Crystal & Symmetry & Case & Functional & Remark & Result & expt. \\
\hline
CrPtPdNi & P2/m & - & DFT-r2SCAN & not the ground state & ΔE$_{f}$ -0.05 eV atom⁻¹ & - \\
alpha-PbO & P4/nmm & +2% axial strain in the [110] direction & DFT (LDA) & - & strain energy 3.140 meV per atom; σ (uniaxial, tension positive) 2.676 GPa & - \\
ordered PbAgBiSe$_{1.5}$S$_{1.5}$ & Pm & - & DFT-PBEsol & - & electron effective mass m* 0.21 m_0 & - \\
CaMn$_{2}$Sn$_{2}$ & I4/mmm & - & DFT-PBEsol & not the ground state & volume 20.6 Å3/atom & - \\
A15 Ta$_{3}$Sn & - & - & DFT-r2SCAN & - & volume 18.5 Å3/atom & volume = 18.36 Å³/atom (diffraction) \\
SrCa$_{2}$PbTe$_{4}$ & P2/m & - & WC & - & volume 33.1 Å3/atom & - \\
TiFe3Al2 & P4/mmm & -3.6% biaxial strain in the (001) plane & PBEsol+SOC & - & density of states within about 0.2 eV of the Fermi energy 0.930 states/eV per atom; maximum site-projected spin moment 0.923 μ_B; largest absolute orbital contribution to an atom's magnetic moment 0.047 μ_B & - \\
ZnPb$_{4}$SSe$_{4}$ & I4/m & - & PET-MAD-S 1.6 (machine-learned potential) & - & volume 27.0 Å3/atom & - \\
C11b Ti$_{2}$Pd & - & +0.5% axial strain in the [001] direction & PET-OMat-S (machine-learned potential) & - & volume 16.2 Å3/atom & unstrained Ti2Pd (I4/mmm): volume = 16.00 Å³/atom (diffraction) \\
CTe$_{2}$ & Pbcn & +2.4% biaxial strain in (001), no Poisson relaxation & HSE06+D3 & - & calculated band gap E$_{g}$ 1.78 eV & - \\
Y$_{3}$Sc$_{2}$Ga$_{2}$N$_{7}$ & I4/mmm & - & DFT-r2SCAN & - & electron effective mass m* 0.25 m_0 & - \\
Nb3Ta2Mo2 & R-3m & on the lattice of Nb3Ru2Mo2 & optB88-vdW & - & density of states within about 0.2 eV of the Fermi energy 0.833 states/eV per atom & - \\
CdSnCl$_{6}$ & R$\bar{3}$ & - & DFT-PBEsol & doubtful & harmonic mean of the directional hole effective masses 2.055 m_0 & - \\
LiHgSeH & R$\bar{3}$m & - & PBEsol+D3(BJ) & doubtful: it relaxed to a cell whose proportions differ from the given one's by over 8% & harmonic mean of the directional hole effective masses 0.323 m_0 & - \\
TlAlW$_{2}$O$_{8}$ & P$\bar{3}$m1 & - & MACE-MPA-0 (machine-learned potential) & - & bulk modulus B$_{0}$ 35 GPa & - \\
layered LiCrO$_{2}$ & - & under uniaxial strain of +1.6% in the [0001] direction, other dimensions fixed & DFT-PBEsol & not the ground state; without LO-TO splitting & highest optical phonon frequency at Γ 559 cm⁻¹ & unstrained LiCrO2 (R-3m): highest zone-centre phonon = 589 cm⁻¹ (powder, Raman scattering at ambient conditions) \\